Rb2PdAsP in P21/m (-2.4% isotropic strain within the (001) plane) was studied in r²SCAN, where its elastic strain energy equals 3.357 meV per atom and its mean in-plane stress σ∥ (positive = tensile) equals -0.789 GPa. Ca5Bi2O2 in P4/mmm was studied in r²SCAN, where its cell volume per atom equals 24.1 Å3/atom. Ag2GaBSSe3 in P1 (+1% biaxial strain in the (001) plane) was studied in TASK, where its calculated E_gap equals 2.23 eV. Within r²SCAN, MgPb3SnTe5 in R3m is found to have a cell volume per atom of 32.7 Å3/atom. TiNbRu3Ga in Amm2 (+1.5% uniaxial strain parallel to [001]) was studied in r²SCAN, where its cell volume per atom equals 14.6 Å3/atom. Within r²SCAN, Hf5Se in C2/m (with the lattice vectors of Hf5Te) is found to have an avg. NN distance rNN of 3.036 Å and a mean distance between the selenium site and the 12 closest atoms of 3.186 Å. Within r²SCAN, Zn3In2O6 in R3m (-1.5% isotropic strain within the (0001) plane) is found to have a calculated E_gap of 1.06 eV. Measurements on unstrained Zn3In2O6 (lamellar, wurtzite-type ZnO slabs interspersed with InO3 lamella, R-3m) find a band gap of 2.6 eV. L12 CrPd3 in Pm-3m was studied in WC (remark: not the ground state), where its magnetic moment equals 0.66 μB per atom. LaRuAsO in P4/nmm was studied in r²SCAN, where its cell length a equals 4.124 Å, its c lattice constant equals 8.571 Å, its volumetric mass density equals 7.538 g/cc and its avg. NN distance rNN equals 2.404 Å. Experimentally, it has a = 4.12, c = 8.491 Å (ZrCuSiAs type, tetragonal, 300 K, powder XRD). Within r²SCAN, Ca2VO4 in I4/mmm is found to have a D(E) averaged from about 0.2 eV below to about 0.2 eV above EF of 0.271 states/eV per atom, an electron spin polarization in an energy window around EF of 93.04 % and a maximum spin magnetic moment on a single atom of 0.815 μB. Within r²SCAN, Cu2Ga2SeTe3 in C2 (remark: without LO-TO splitting) is found to have a highest phonon wavenumber at q = 0 (without LO–TO splitting) of 222 1/cm. RbHgAlF6 in P312 was studied in HISS+SOC, where its cell volume per atom equals 17.7 Å3/atom. Within HSE06, Li7O2Cl3 in I4/mmm (pressurized to 6 GPa) is found to have a calculated minimum direct energy gap of 6.918 eV. BrCl (bromine monochloride) in Cmcm (+0.5% isotropic strain within the (100) plane) was studied in rVV10 (remark: doubtful: it relaxed to a cell whose proportions differ from the given one's by over 8%), where its cell volume per atom equals 28.5 Å3/atom. Within PBEsol, AgCuAl2Se4 in I-42m is found to have a bulk modulus K of 68 GPa. Within LDA, SnGeSeTe in R3m (-3% isotropic strain within the (0001) plane) is found to have a calculated E_gap of 0.00 eV. Within r²SCAN, Y2ZrScP2 in Immm (+1.6% isotropic strain within the (001) plane) is found to have a d_max from Sc to its first coordination shell of 2.896 Å and an ε⊥ (normal to the (001) plane) of -1.025 %. Within HSE06, TiPSe in Immm (with the lattice vectors of ZrPSe) is found to have a D(E) averaged from about 0.2 eV below to about 0.2 eV above EF of 0.180 states/eV per atom. Within r²SCAN, HfTi4ZrN6 in P4/mmm is found to have a cell volume per atom of 10.4 Å3/atom. Within r²SCAN, V4In2CO in P-3m1 is found to have a cell volume per atom of 13.6 Å3/atom. Na2InGaS4 in I-4 was studied in r²SCAN+D3(BJ) (remark: doubtful: it includes the strain energy of another functional's geometry), where its heat of formation equals -1.16 eV/atom. In4P3Sb in I-42m was studied in PBEsol, where its heat of formation equals -0.15 eV/atom. MgHgO2 in R-3m (+1.2% uniaxial strain parallel to [0001]) was studied in DD-RSH-CAM, where its calculated E_gap equals 4.02 eV. ZnCdAt4 in I-4 (1/1 superlattice) was studied in r²SCAN, where its cell volume per atom equals 44.3 Å3/atom. Co2NiSi3P6 in C2 was studied in MACE-MPA-0 (machine-learned potential), where its bulk modulus K equals 92 GPa. Within r²SCAN, NaLiAg2HfS4 in P-42m (-2% biaxial strain in the (001) plane) is found to have an elastic strain energy of 4.711 meV per atom and a mean in-plane stress σ∥ (positive = tensile) of -1.563 GPa. MnAgZnIn in P4mm (-2.25% uniaxial strain parallel to [110]) was studied in r²SCAN, where its cell volume per atom equals 16.8 Å3/atom. CoNiHg2 in P4/mmm was studied in PET-OMat-S (machine-learned potential) (remark: not the ground state), where its bulk modulus K equals 116 GPa. Within r²SCAN, Mn2Fe3 in C2/m (remark: doubtful: the run may have ended in a false, metastable or unconverged electronic or spin state) is found to have a D(E) averaged from about 0.2 eV below to about 0.2 eV above EF of 0.841 states/eV per atom, an electron spin polarization in an energy window around EF of 51.33 % and a maximum spin magnetic moment on a single atom of 2.523 μB. Within SevenNet-l3i5 (machine-learned potential), Ti5Cr in P-1 is found to have a bulk modulus K of 117 GPa. Within r²SCAN+rVV10, Au2RuBr6 in R-3 (with the lattice vectors of Ag2RuBr6) is found to have a D(E) averaged from about 0.2 eV below to about 0.2 eV above EF of 0.708 states/eV per atom, an electron spin polarization in an energy window around EF of -59.36 % and a maximum spin magnetic moment on a single atom of 0.707 μB. Within r²SCAN, SrAg5 in P6/mmm (biaxially strained by +3% in the (11-20) plane, cell otherwise fixed) (remark: without LO-TO splitting) is found to have a highest phonon wavenumber at q = 0 (without LO–TO splitting) of 164 1/cm.